Simulation summary

| Crystal | Space group | Case | Method | Remark | Result | lab value |
|---|---|---|---|---|---|---|
| C2 Hf1 W1 | Fd-3m | - | PBEsol | doubtful: it includes the strain energy of another functional's geometry | formation energy -0.50 eV/atom | - |
| Al1 Ga2 In1 O6 | R3 | ε_[1-100] = -2.25%, uniaxial | HSE06@PBE | - | calculated Eg 4.65 eV | - |
| AlN (aluminum nitride) | F-43m | (001) in-plane biaxial strain of +1.6% | PBEsol | - | low-frequency dielectric constant 8.6 | AlN (F-43m): static permittivity 8.07 (film, from the ellipsometric dielectric function) |
| SnSi3O8 | C2 | +1.5% biaxial strain in the (001) plane | MACE-MPA-0 (machine-learned potential) | - | avg. in-plane stress (+ = tension) 1.182 GPa | - |
| Ge1 O8 Si3 | Immm | external pressure of 6 GPa | PBE0@PBE | - | calculated minimum vertical band gap 6.943 eV | - |
| Cu2 Ni1 S8 Ti3 | R-3m | (0001) in-plane biaxial strain of +0.8% | CHGNet 0.3.0 (machine-learned potential) | - | total energy per atom referenced to zero strain 0.618 meV per atom; avg. in-plane stress (+ = tension) 0.693 GPa | - |
| Au1 F6 Na2 Sc1 | Fm-3m | - | PET-MAD-S 1.6 (machine-learned potential) | without LO-TO splitting | highest Γ-point phonon frequency 568 cm⁻¹ | - |
| Cd1 Mn1 Se2 | R3m | - | PBEsol | not the ground state | maximum spin magnetic moment on a single atom 4.284 Bohr magnetons; shear modulus (VRH average) 12.33 GPa; VRH Young's modulus 34.44 GPa; C11 78.19 GPa; C12 49.08 GPa; C13 42.21 GPa | - |
| body-centered cubic gold | - | - | RPBE | - | average electron speed at the Fermi level 14.15 10⁵ m/s | - |
| Ge1 Pt8 Si3 | P2/m | (001) in-plane biaxial strain of -0.5% | LDA | - | DOS near EF (about ±0.4 eV) 0.257 states/eV per atom | - |
| rutile tin dioxide | P4_2/mnm | - | HSE06 | - | calculated minimum vertical band gap 2.340 eV | band gap 3.8 eV (rutile, powder, UV-vis-NIR diffuse reflectance) |
| LiNiO2 (lithium nickel oxide) | Fddd | - | PBEsol | - | calculated Eg 0.00 eV | LiNiO2 (R-3m): band gap 0.4 eV (powder) |
| Ge1 N4 Si2 | P2_1/m | - | GFN1-xTB (tight binding) | - | volume per atom 11.8 Å³ per atom | - |
| TaSi2 (tantalum disilicide) | P6_222 | lattice fixed to that of TaGe2 | r2SCAN+SOC | - | DOS near EF (about ±0.2 eV) 0.348 states/eV per atom | - |
| La3ScO6 | Cm | - | BLYP+D3(BJ)-ATM | - | volume per atom 16.0 Å³ per atom | - |
| Ti2NbMoO8 | Pm | - | PBEsol | - | calculated Eg 0.00 eV | - |
| Br2 Cs4 F1 H1 | Cmmm | (010) in-plane biaxial strain of -1.2% | PBE | - | calculated minimum vertical band gap 3.479 eV | - |
| As2 Mg4 Se1 | P4/mmm | - | PET-OMat-S (machine-learned potential) | - | lowest zone-centre optic mode frequency (negative when imaginary) 46.40 cm⁻¹ | - |
| Se1 Te1 W1 | Cm | (001) in-plane biaxial strain of +1.6% | optB88-vdW | - | hole conductivity effective mass (directional harmonic mean) 1.138 m₀ | - |
| Ni3 Pd2 Pt3 Si4 | Pm | - | PBE | - | DOS near EF (about ±0.4 eV) 0.212 states/eV per atom | - |
| CuPt-ordered In2AsSb | - | (10-10) in-plane biaxial strain of -1.5% | PBEsol | - | volume per atom 30.9 Å³ per atom | - |
| B2 MgY | Pm-3m | started as CsCl type | RPBE | - | bulk modulus 40 GPa | bulk modulus 42 GPa (Voigt average from measured stiffnesses) |
| Ge6 Si5 Sn1 | P3m1 | (0001) in-plane biaxial strain of -1.5% | r²SCAN | - | lattice parameter a 3.912 Å; length of lattice vector c 19.88 Å; calculated density 4.380 g/cm³; average nearest-neighbour interatomic distance 2.405 Å; shortest Sn–neighbor distance in the first coordination shell 2.525 Å; distance from Sn to its farthest first-shell neighbor 2.633 Å | - |
| Ag1 Au2 Sn1 | Pmm2 | ε_[010] = +3.6%, uniaxial | r²SCAN | - | DOS near EF (about ±0.2 eV) 0.272 states/eV per atom | - |